Calculated properties

Hf<sub>2</sub>TiSe<sub>4</sub>S<sub>2</sub> (space group C2/m) was studied in MACE-MPA-0+D3(BJ) (machine-learned potential), where its shear modulus (Hill average) equals 29.46 GPa, its Young's modulus (Hill average) equals 71.90 GPa, its highest zone-centre vibration of the computed cell equals 314.8 cm⁻¹ and its Poisson's ratio (Hill average) equals 0.220.
Within PET-OMAD-S (machine-learned potential), Ge7S3Se4 (space group R3m) is found to have a shear modulus (Hill average) of 27.32 GPa, a Young's modulus (Hill average) of 68.48 GPa, an elastic constant C11 of 100.2 GPa, an elastic constant C12 of 28.78 GPa, an elastic constant C13 of 34.98 GPa and an elastic constant C33 of 46.19 GPa.
SnMoS<sub>2</sub>Te<sub>2</sub> (space group P-6m2) was studied in LDA, where its calculated band gap equals 0.00 eV.
Within r2SCAN+D3(BJ)-ATM, HgZn<sub>3</sub>STe<sub>3</sub> (space group R3m) (remark: doubtful: the gap is so narrow that the bands may be crossed or inverted) is found to have a calculated band gap of 0.13 eV.
YNiHgGe<sub>2</sub> (space group I-4m2) (+2.25% biaxial strain in the (001) plane, other dimensions held) was studied in HISS, where its calculated band gap equals 0.00 eV.
Mg<sub>2</sub>HfS<sub>3</sub>O (space group Cm) was studied in MACE-MPA-0 (machine-learned potential), where its energy of formation equals -1.76 eV per atom.
Sr<sub>2</sub>H<sub>3</sub>Br (space group P-3m1) was studied in r2SCAN (remark: doubtful: two programs disagree under PBEsol), where its calculated smallest direct gap equals 2.727 eV.
TiRuRhIn (space group F-43m) was studied in r2SCAN-L, where its density of states within about 0.2 eV of the Fermi level equals 0.155 states/eV per atom and its mean Fermi velocity equals 3.232 10⁵ m/s.
Within MACE-MPA-0 (machine-learned potential), NbSi<sub>3</sub>C<sub>4</sub> (space group P3m1) (remark: without LO-TO splitting) is found to have a top optical phonon of 787 cm⁻¹.
Within HSE06, BaZnGaSi<sub>2</sub> (space group I-4m2) is found to have a calculated band gap of 0.00 eV.
Hf4Al2SiGe3 (space group Cm) was studied in vdW-DF-cx, where its density of states within about 0.4 eV of the Fermi level equals 0.393 states/eV per atom.
Within PBEsol, B2 PdIn (+1% biaxial strain in the (111) plane) is found to have a density of states within about 0.2 eV of the Fermi level of 0.354 states/eV per atom, a mean Fermi velocity of 9.875 10⁵ m/s, an energy relative to the unstrained cell of 1.743 meV/atom and a mean in-plane stress, positive in tension of 1.935 GPa.
Ir8PdPt (space group P4/m) was studied in LDA, where its density of states within about 0.4 eV of the Fermi level equals 1.038 states/eV per atom.
MnPd<sub>2</sub>PtO<sub>6</sub> (space group Cmmm) (+1.5% biaxial strain in the (001) plane, other dimensions held) was studied in r2SCAN (remark: without LO-TO splitting), where its top optical phonon equals 682 cm⁻¹.
Within PET-OMat-S (machine-learned potential), TaCo2B2 (space group Fmmm) is found to have a highest zone-centre vibration of the computed cell of 657.2 cm⁻¹.
Within LDA, diphosphorus pentaselenide (space group Fdd2) is found to have a hole mass (harmonic mean over directions) of 1.077 m_e.
MgZnZr<sub>6</sub>O<sub>2</sub> (space group Fm-3m) was studied in vdW-DF-cx, where its density of states within about 0.4 eV of the Fermi level equals 0.930 states/eV per atom and its highest zone-centre vibration of the computed cell equals 510.6 cm⁻¹.
Within HSE06, In2Ga2P3As (space group P-4m2) is found to have a calculated band gap of 1.46 eV.
BaTaBiO<sub>6</sub> (space group P312) was studied in HSE06, where its volume equals 16.6 Å³ per atom.
zinc-blende AlAs (space group F-43m) (+3% shear strain between [001] and [110]) was studied in PBEsol+SOC, where its calculated band gap equals 1.12 eV. When unstrained AlAs (F-43m) is measured, the band gap is 2.16 eV.
Within r2SCAN, beta-wolfram (+2.4% biaxial strain in the (110) plane) is found to have a lowest optical phonon at the zone centre (negative if imaginary) of 90.39 cm⁻¹.
Nb<sub>6</sub>RhPt (space group Pm-3) was studied in SG4, where its bulk modulus equals 222 GPa.
Ta2HfC3 (space group Immm) was studied in SG4, where its energy of formation equals -0.82 eV per atom.
Within PBEsol+D3(BJ), PbCd3TeSSe2 (space group Cm) is found to have a volume of 27.7 Å³ per atom.
Zr4V3CrGe4 (space group C2/m) (at 10 GPa) was studied in HISS, where its density of states within about 0.4 eV of the Fermi level equals 0.280 states/eV per atom.
VMoS<sub>2</sub>Se<sub>2</sub> (space group P-6m2) was studied in rSCAN, where its net moment equals 0.16 μB per atom.
Within LDA, Zn2SSe (space group R3m) is found to have a calculated smallest direct gap of 1.230 eV.
Within r2SCAN+SOC, Cu<sub>2</sub>In (space group Cmcm) (remark: doubtful) is found to have an energy relative to the Fd-3m structure of 45.38 meV/atom.
V2NbMoC3 (space group R3m) was studied in SevenNet-l3i5 (machine-learned potential), where its energy of formation equals -0.27 eV per atom.
Within r2SCAN, InGaBP<sub>3</sub> (space group P3m1) is found to have a hole mass (harmonic mean over directions) of 0.232 m_e.
CuZr<sub>2</sub>N (space group R-3m) was studied in HSE06, where its density of states within about 0.2 eV of the Fermi level equals 0.310 states/eV per atom and its mean Fermi velocity equals 5.136 10⁵ m/s.
SrCaO4 (space group C2/m) was studied in r2SCAN+D3(BJ), where its static permittivity equals 11.4.